Calculated properties

DFT (PBEsol) run on beta-Y2Si2O7 [C2/m, #12], -3% (100) biaxial strain finished: mean atomic volume = 12.5 Å³ per atom; vs experiment: unstrained Y2Si2O7 (C2/m): volume = 12.92 Å³/atom (280 K, diffraction)
DFT (PBE) run on Ti3NiSi4 [Pm, #6] finished: mean atomic volume = 14.2 Å³ per atom